Simulation summary

Crystal & Space group & System & Functional & Remark & net magnetization [μB/atom] & experiment \\
\hline
trigonal VSnS₃Se & P3m1 & - & PBE+rVV10L & - & 0.17 & - \\
cubic Cr₂₀Mn₃P₆ & Fm3̄m & - & GGA-PBE & - & 0.05 & - \\
rhombohedral V₃Pb₄O₁₃Se & R3m & - & r2SCAN meta-GGA & - & 0.14 & - \\
Sr3CrMnO7 & Aea2 & - & PBE+U & - & 0.00 & - \\
hexagonal MnSTe & P6̄m2 & - & LDA (VWN) & - & 0.38 & - \\
orthorhombic EuFe₂Co₂Ge₂ & Pnnm & - & PBE+U & - & 0.10 & - \\
TiVCSn & P3m1 & on the lattice of GeVCSn & GGA-PBEsol & - & 0.77 & - \\
monoclinic Bi₂FeAlO₆ & C2/m & - & SCAN & doubtful & 0.47 & - \\
orthorhombic GdNi₅As₃ & Cmcm & - & PBE+U & - & 0.00 & - \\
PdCo2B & Pnma & - & WC & - & 0.64 & - \\
Ni2MnIn & Fm-3m & -2.4% biaxial strain in the (001) plane, other dimensions held & optB86b-vdW & - & 1.03 & unstrained Ni2MnIn (Fm-3m): saturation moment per atom = 1.143 μB (low-temperature magnetization) \\
cubic SrCo₂ & Fd3̄m & - & DFT-LDA & - & 0.73 & - \\
orthorhombic LaMnSi₂ & Cmcm & +2.4% biaxial strain in the (100) plane & RPBE & - & 0.48 & unstrained LaMnSi2 (Cmcm): saturation moment per atom = 0.45 μB (powder, 4.2 K, magnetisation extrapolated to infinite field) \\
orthorhombic BiVAs₂Br₂ & Pmm2 & - & PBE+D3(BJ) & - & 0.00 & - \\
orthorhombic chromium sulfide bromide & Pmmn & spins ferromagnetic & GGA-PBEsol & - & 1.00 & CrSBr (orthorhombic layered van der Waals, Pmmn): saturation moment per atom = 0.9167 μB (single crystal, in a saturating field, magnetization) \\
monoclinic Co₃RuSiGe & Pm & - & r2SCAN meta-GGA & - & 0.50 & - \\
triclinic copper tungstate & P1̄ & +3% biaxial strain in the (010) plane & MS2 & - & 0.17 & - \\
tetragonal MnFePd₃Ni₃ & P4mm & - & GGA-PBEsol & - & 1.21 & - \\
rhombohedral MnFe₂Si & R3̄m & - & GGA-PBE & doubtful & 0.00 & MnFe2Si (Fm-3m): saturation moment per atom = 0.4625 μB (2 K, spontaneous magnetization) \\
orthorhombic Li₂GeVO₄ & Pmn2₁ & - & PBE+U & - & 0.00 & - \\
tetragonal La₂FeAlO₆ & P4/mmm & - & HSE06 hybrid DFT & doubtful & 0.19 & - \\
tetragonal Sr₂PVO₆ & I4/mmm & - & r2SCAN meta-GGA & - & 0.00 & - \\
V3FeCo2C & Fd-3m & - & GGA-PBE & - & 0.20 & - \\
monoclinic HfNbV₂O₈ & P2 & - & r2SCAN meta-GGA & - & 0.25 & - \\